Calculated properties

Crystal & Space group & Method & Result & expt. \\
\hline
Ba3ZnTa2O9 & P-3m1 & Boltzmann equation in r2SCAN & fraction of the phonon thermal conductivity carried by interband tunneling at 300 K (r2SCAN BTE) 10.00 %; ratio of largest to smallest principal lattice thermal conductivity at 300 K from the phonon Boltzmann equation at the r²SCAN level 1.21; lowest principal lattice thermal conductivity at 300 K from the phonon Boltzmann equation with r2SCAN force constants 4.17 W/(m·K); average relative linewidth ⟨Γ/ω⟩ at 300 K from the r2SCAN phonon Boltzmann equation 1.90 %; r²SCAN-calculated mean κ$_{ph}$ at 300 K 4.74 W/(m·K) & thermal conductivity 3.9 W/(m K) (complex perovskite, ceramic) \\
Sc2SeS2 & Immm & Boltzmann equation in r2SCAN+rVV10 & fraction of the phonon thermal conductivity carried by interband tunneling at 300 K (r2SCAN BTE) 1.45 %; ratio of largest to smallest principal lattice thermal conductivity at 300 K from the phonon Boltzmann equation at the r²SCAN level 1.76; lowest principal lattice thermal conductivity at 300 K from the phonon Boltzmann equation with r2SCAN force constants 7.62 W/(m·K); average relative linewidth ⟨Γ/ω⟩ at 300 K from the r2SCAN phonon Boltzmann equation 1.32 %; average κ$_{L}$ at 300 K (BTE, r2SCAN) 10.46 W/(m·K) & - \\
Cu$_{2}$MgSnTe$_{4}$ & I$\bar{4}$2m & Boltzmann equation in r2SCAN & fraction of the phonon thermal conductivity carried by interband tunneling at 300 K (r2SCAN BTE) 1.20 %; ratio of largest to smallest principal lattice thermal conductivity at 300 K from the phonon Boltzmann equation at the r²SCAN level 1.21; lowest principal lattice thermal conductivity at 300 K from the phonon Boltzmann equation with r2SCAN force constants 5.32 W/(m·K); average relative linewidth ⟨Γ/ω⟩ at 300 K from the r2SCAN phonon Boltzmann equation 1.58 %; r²SCAN-calculated mean κ$_{ph}$ at 300 K 6.1 W/(m·K) & - \\
ZnTe & F-43m & Boltzmann equation in r2SCAN & fraction of the phonon thermal conductivity carried by interband tunneling at 300 K (r2SCAN BTE) 1.00 %; ratio of largest to smallest principal lattice thermal conductivity at 300 K from the phonon Boltzmann equation at the r²SCAN level 1.00; lowest principal lattice thermal conductivity at 300 K from the phonon Boltzmann equation with r2SCAN force constants 19.22 W/(m·K); average relative linewidth ⟨Γ/ω⟩ at 300 K from the r2SCAN phonon Boltzmann equation 1.00 %; r²SCAN-calculated mean κ$_{ph}$ at 300 K 19.2 W/(m·K) & thermal conductivity 18 W/(m K) (300 K) \\
Ca$_{6}$N$_{3}$I$_{2}$Br & P$\bar{3}$m1 & Boltzmann equation in r2SCAN & fraction of the phonon thermal conductivity carried by interband tunneling at 300 K (r2SCAN BTE) 4.67 %; ratio of largest to smallest principal lattice thermal conductivity at 300 K from the phonon Boltzmann equation at the r²SCAN level 2.16; lowest principal lattice thermal conductivity at 300 K from the phonon Boltzmann equation with r2SCAN force constants 2.24 W/(m·K); average relative linewidth ⟨Γ/ω⟩ at 300 K from the r2SCAN phonon Boltzmann equation 3.13 %; average κ$_{L}$ at 300 K (BTE, r2SCAN) 3.96 W/(m·K); average lattice thermal conductivity at 300 K for a grain size of 20 nm (r2SCAN) 2.21 W/(m·K) & - \\
BaHgO2 & R-3m & Boltzmann equation in r2SCAN & fraction of the phonon thermal conductivity carried by interband tunneling at 300 K (r2SCAN BTE) 1.64 %; ratio of largest to smallest principal lattice thermal conductivity at 300 K from the phonon Boltzmann equation at the r²SCAN level 1.67; lowest principal lattice thermal conductivity at 300 K from the phonon Boltzmann equation with r2SCAN force constants 5.91 W/(m·K); average relative linewidth ⟨Γ/ω⟩ at 300 K from the r2SCAN phonon Boltzmann equation 3.51 %; r²SCAN-calculated mean κ$_{ph}$ at 300 K 7.2 W/(m·K) & - \\
wurtsalt ZnZrN2 & P3m1 & Boltzmann equation in r2SCAN & fraction of the phonon thermal conductivity carried by interband tunneling at 300 K (r2SCAN BTE) 2.97 %; lattice thermal conductivity anisotropy κ$_{max}$/κ$_{min}$ at 300 K (r2SCAN) 1.11; lattice thermal conductivity along the least conductive direction at 300 K (r2SCAN) 7.46 W/(m·K); mean fractional phonon linewidth ⟨Γ/ω⟩ at T = 300 K from r²SCAN 3.4 %; average κ$_{L}$ at 300 K (BTE, r2SCAN) 8.02 W/(m·K) & - \\
BaSrPb$_{2}$O$_{6}$ & Pmc2$_{1}$ & Boltzmann equation in r2SCAN & fraction of the phonon thermal conductivity carried by interband tunneling at 300 K (r2SCAN BTE) 23.07 %; ratio of largest to smallest principal lattice thermal conductivity at 300 K from the phonon Boltzmann equation at the r²SCAN level 1.04; lowest principal lattice thermal conductivity at 300 K from the phonon Boltzmann equation with r2SCAN force constants 2.18 W/(m·K); average relative linewidth ⟨Γ/ω⟩ at 300 K from the r2SCAN phonon Boltzmann equation 5.22 %; r²SCAN-calculated mean κ$_{ph}$ at 300 K 2.23 W/(m·K) & - \\
BaP$_{2}$ & P2$_{1}$/c & Boltzmann equation in r2SCAN+rVV10 & fraction of the phonon thermal conductivity carried by interband tunneling at 300 K (r2SCAN BTE) 18.37 %; ratio of largest to smallest principal lattice thermal conductivity at 300 K from the phonon Boltzmann equation at the r²SCAN level 1.11; lowest principal lattice thermal conductivity at 300 K from the phonon Boltzmann equation with r2SCAN force constants 0.76 W/(m·K); average relative linewidth ⟨Γ/ω⟩ at 300 K from the r2SCAN phonon Boltzmann equation 4.28 %; average κ$_{L}$ at 300 K (BTE, r2SCAN) 0.80 W/(m·K) & - \\
stannite-type Ag$_{2}$ZnSnS$_{4}$ & - & Boltzmann equation in r2SCAN+rVV10 & fraction of the phonon thermal conductivity carried by interband tunneling at 300 K (r2SCAN BTE) 11.91 %; ratio of largest to smallest principal lattice thermal conductivity at 300 K from the phonon Boltzmann equation at the r²SCAN level 2.12; lowest principal lattice thermal conductivity at 300 K from the phonon Boltzmann equation with r2SCAN force constants 0.66 W/(m·K); average relative linewidth ⟨Γ/ω⟩ at 300 K from the r2SCAN phonon Boltzmann equation 4.72 %; average κ$_{L}$ at 300 K (BTE, r2SCAN) 1.16 W/(m·K) & - \\
wurtzite-stannite Cu$_{2}$MgSiS$_{4}$ & - & Boltzmann equation in r2SCAN & fraction of the phonon thermal conductivity carried by interband tunneling at 300 K (r2SCAN BTE) 4.00 %; ratio of largest to smallest principal lattice thermal conductivity at 300 K from the phonon Boltzmann equation at the r²SCAN level 1.28; lowest principal lattice thermal conductivity at 300 K from the phonon Boltzmann equation with r2SCAN force constants 4.15 W/(m·K); average relative linewidth ⟨Γ/ω⟩ at 300 K from the r2SCAN phonon Boltzmann equation 2.70 %; r²SCAN-calculated mean κ$_{ph}$ at 300 K 4.8 W/(m·K) & - \\
ScAlCO & P6$_{3}$mc & Boltzmann equation in r2SCAN & fraction of the phonon thermal conductivity carried by interband tunneling at 300 K (r2SCAN BTE) 1.00 %; ratio of largest to smallest principal lattice thermal conductivity at 300 K from the phonon Boltzmann equation at the r²SCAN level 1.17; lowest principal lattice thermal conductivity at 300 K from the phonon Boltzmann equation with r2SCAN force constants 23.81 W/(m·K); average relative linewidth ⟨Γ/ω⟩ at 300 K from the r2SCAN phonon Boltzmann equation 0.90 %; average κ$_{L}$ at 300 K (BTE, r2SCAN) 26.43 W/(m·K); average lattice thermal conductivity at 300 K for a grain size of 20 nm (r2SCAN) 8.6 W/(m·K) & - \\